DFT results

* Co3PtSi4 (R3): PET-OMat-S (machine-learned potential) lowest zone-centre optic mode frequency (negative when imaginary) 99.38 cm-1
* rhombohedral MoRh (R-3m), (0001) biaxial strain, ε = +1%: PET-OMAD-S (machine-learned potential) lowest zone-centre optic mode frequency (negative when imaginary) 110.1 cm-1
* cubic Si (silicon) (Ia-3): SCC-DFTB (tight binding) lowest zone-centre optic mode frequency (negative when imaginary) 170.6 cm-1
* InI₃ (indium(III) iodide), 2D sheet: r2SCAN lowest zone-centre optic mode frequency (negative when imaginary) 39.38 cm-1
* rhombohedral AlBN₂ (R3m), [0001] axis strained uniaxially by -0.5%: PBEsol lowest zone-centre optic mode frequency (negative when imaginary) 300.5 cm-1, direction-averaged optical dielectric constant 4.872, orientationally averaged refractive index in the long-wavelength limit 2.207, birefringence Δn (n_e − n_o) -0.022
* orthorhombic RuCu₃Al₈ (C222): PET-MAD-S 1.6 (machine-learned potential) lowest zone-centre optic mode frequency (negative when imaginary) 53.42 cm-1
* wurtzite boron nitride, [11-20] axis strained uniaxially by +3%: PBEsol lowest zone-centre optic mode frequency (negative when imaginary) 464.1 cm-1, direction-averaged optical dielectric constant 4.667 [experimental value: unstrained BN (F-43m): electronic permittivity 4.5]
* monoclinic Ru₂CoPdSi₈ (P2/m): PET-OMat-S (machine-learned potential) lowest zone-centre optic mode frequency (negative when imaginary) 19.17 cm-1
* InTe (P-6m2), +1.5% biaxial strain in the (0001) plane: PET-OMat-S+D3(BJ) (machine-learned potential) lowest zone-centre optic mode frequency (negative when imaginary) 19.08 cm-1
* hexagonal AlB₅As₆ (P-6m2): LDA lowest zone-centre optic mode frequency (negative when imaginary) -331.4 cm-1
* tetragonal FeCo₃PtNi₃ (P4mm): PET-OMat-S (machine-learned potential) lowest zone-centre optic mode frequency (negative when imaginary) 120.1 cm-1
* Bi₂Te₂S, 2D sheet, uniaxial strain ε_xx = +2.4%, x ∥ shortest lattice vector: PET-OMat-S (machine-learned potential) lowest zone-centre optic mode frequency (negative when imaginary) 32.99 cm-1
* monoclinic ordered CGe₂.₅Si₂.₅ (Pm): MACE-MPA-0 (machine-learned potential) lowest zone-centre optic mode frequency (negative when imaginary) 66.01 cm-1
* CaZn2PBi (Pmmm): PET-MAD-S 1.6 (machine-learned potential) lowest zone-centre optic mode frequency (negative when imaginary) 45.44 cm-1
* ZrSi3O8 (Cmmm): PET-OMat-S (machine-learned potential) lowest zone-centre optic mode frequency (negative when imaginary) -79.35 cm-1
* rhombohedral MoSTe (R3m), [1-100] axis strained by +2%, remaining dimensions unchanged: r2SCAN+D3(BJ) lowest zone-centre optic mode frequency (negative when imaginary) 163.7 cm-1
* hexagonal B₂NP (P-6m2): PBE+D3(BJ) lowest zone-centre optic mode frequency (negative when imaginary) -222.1 cm-1
* trigonal HfPtS₂Se₂ (P3m1): r2SCAN+D3(BJ) lowest zone-centre optic mode frequency (negative when imaginary) 25.15 cm-1
* cubic Mo₂Al (Fm-3m): SevenNet-l3i5 (machine-learned potential) lowest zone-centre optic mode frequency (negative when imaginary) -88.73 cm-1
* W2MoSi6 (C222), +0.75% biaxial strain in the (001) plane: MACE-MPA-0 (machine-learned potential) lowest zone-centre optic mode frequency (negative when imaginary) 121.8 cm-1
* tetragonal TiVCN (P4/mmm), constrained to the TiNbCN lattice: r2SCAN lowest zone-centre optic mode frequency (negative when imaginary) 189.7 cm-1
* 2H-SiC (P63mc), +1.2% biaxial strain in the (10-10) plane: PET-MAD-S 1.6 (machine-learned potential) lowest zone-centre optic mode frequency (negative when imaginary) 261.2 cm-1
* orthorhombic NaCdSb (Pnma), ε_biax = +1.6% in the (001) plane, all other strains zero: MACE-MPA-0 (machine-learned potential) lowest zone-centre optic mode frequency (negative when imaginary) 36.51 cm-1
* rhombohedral Mo₃Cr₃Sn₂ (R32): PET-OMat-S (machine-learned potential) lowest zone-centre optic mode frequency (negative when imaginary) 81.79 cm-1